DFT results

compound, symmetry, case, theory, remark, result, observed
Na3AgCl3Br, Pm-3m, -, r2SCAN, -, static dielectric constant κ 8.0, -
beta-cristobalite SiO2, I-42d, -, r2SCAN, doubtful: two programs disagree under PBEsol, isotropic average of the lattice thermal conductivity tensor at room temperature 11.33 W/m·K; κ_ph(300 K) perpendicular to the c axis 11.60 W/m·K; c-axis phonon thermal conductivity κ_ph at room temperature 10.79 W/m·K; orientation-averaged phonon thermal conductivity at room temperature for isotopically pure material 11.35 W/m·K, "SiO2 (amorphous, fused silica): thermal conductivity = 1.4 W/(m K) (bulk); SiO2 (α-quartz, P3121): thermal conductivity = 6.69 W/(m K) (single crystal, in the basal plane), thermal conductivity = 12 W/(m K) (along c, 273 K)"
Ag4CuAu3As4, I-42m, -, HISS, -, "near-Fermi-level density of states (DOS, window half-width ≈ 0.4 eV) 0.277 states/eV per atom", -
Ti5MoSb2, P-4m2, -, PBEsol, -, "near-Fermi-level density of states (DOS, window half-width ≈ 0.2 eV) 1.470 states/eV per atom; Hill shear modulus 36.72 GPa; VRH Young's modulus 101.7 GPa; elastic stiffness coefficient c11 219.0 GPa; elastic stiffness coefficient c12 119.3 GPa; elastic stiffness coefficient c13 97.34 GPa", -
Cd4SeO3, P-43m, -, PBEsol, -, transverse wave speed c_T in a polycrystalline solid 1.416 km/s; Debye temperature Θ_D from the average sound velocity 180.5 K, -
Cd2Zn3O5, R3m, -, HSEsol, -, calculated lowest direct bandgap 1.399 eV, "Cd0.4Zn0.6O (alloy, wurtzite, P63mc): optical gap = 2.95 eV (direct, electrodeposited polycrystalline film, optical transmission)"
CaZn2P2, P-3m1, -1.5% biaxial strain parallel to (0001), PBEsol, -, frequency of the lowest Γ-point optical mode (negative values denote imaginary frequencies) 90.39 1/cm; isotropic average of the lattice thermal conductivity tensor at room temperature 7.414 W/m·K; κ_ph(300 K) perpendicular to the c axis 8.515 W/m·K; orientation-averaged phonon thermal conductivity at room temperature for isotopically pure material 7.656 W/m·K, "unstrained CaZn2P2 (P-3m1): thermal conductivity = 3.3 W/(m K) (295 K, experimental lattice thermal conductivity)"
HfZrNi4B4, Cmmm, -, HSE06, -, calculated energy band gap 0.00 eV, -
MgGa2HfO6, R3, "ε_[11-20] = -1.2%, uniaxial", PBEsol, without LO-TO splitting, highest-frequency Γ mode without LO–TO splitting 675 1/cm, -
Sr2CdI6, P-31m, at 3 gigapascals, MGGAC, -, calculated lowest direct bandgap 3.244 eV, -
CrSe2, P-3m1, -, PBEsol+DMFT, -, largest paramagnetic-state d-shell local moment at long times 2.741 μB; max. d-shell μ_inst 3.096 μB, -
BaMgCd, P-6m2, -, LDA, doubtful: it relaxed to a cell whose proportions differ from the given one's by over 8%, ΔE_f -0.20 eV/atom, -
Ti2AgAl3, Cmmm, -1.5% biaxial strain parallel to (010), PET-OMat-S (machine-learned potential), -, frequency of the lowest Γ-point optical mode (negative values denote imaginary frequencies) 104.0 1/cm, -
SiGe, P63mc, -, HSE06, -, calculated energy band gap 1.06 eV, "Si0.5Ge0.5 (alloy, amorphous): optical gap = 1.45 eV (film, hydrogenated a-Si,Ge:H, about 50 at.% Ge, glow discharge, Tauc plot)"
Mg3Ir2RhGa3, P-62m, -, r2SCAN, -, volume per atom 15.5 A^3/atom, -
AgAu2InSb2, P-4m2, -, PBEsol, -, frequency of the lowest Γ-point optical mode (negative values denote imaginary frequencies) 19.53 1/cm, -
Y4S5Te, C2/m, -, PET-OMAD-S (machine-learned potential), -, ΔE_f -1.93 eV/atom, -
Cd2Zn3S3Te2, R3m, -, revPBE0, -, calculated lowest direct bandgap 1.363 eV, -
BaSrZnAs2, Cmc21, -, PBEsol+D3(BJ), doubtful: it includes the strain energy of another functional's geometry, ΔE_f -0.97 eV/atom, -
BeCd2ZnS4, R3m, -, r2SCAN, -, calculated lowest direct bandgap 2.024 eV, -
SrCaBr4, Cmmm, -, r2SCAN, -, electron effective mass m* 0.47 m₀, -
MgGa2GeN4, I-42m, -, OFR2, -, hole effective mass m_h* harmonically averaged over directions 0.493 m₀, -
V3Mo2Ru, P4/mmm, -, PBEsol, -, electron-phonon resistivity at 300 K 10.3 μΩ·cm, -
CdIn2GeSbAs3, Cm, "ε_[010] = +1.5%, uniaxial", LDA, -, "total energy per atom referenced to zero strain 1.243 meV atom⁻¹; σ (uniaxial, tension positive) 1.061 GPa", -